{"formula": "β-HgS", "sg": "F-43m", "xc": "Stillinger-Weber (force field)", "V/N [Å³ per atom]": 25.1, "experiment": "volume 25.05 Å³/atom (diffraction)"}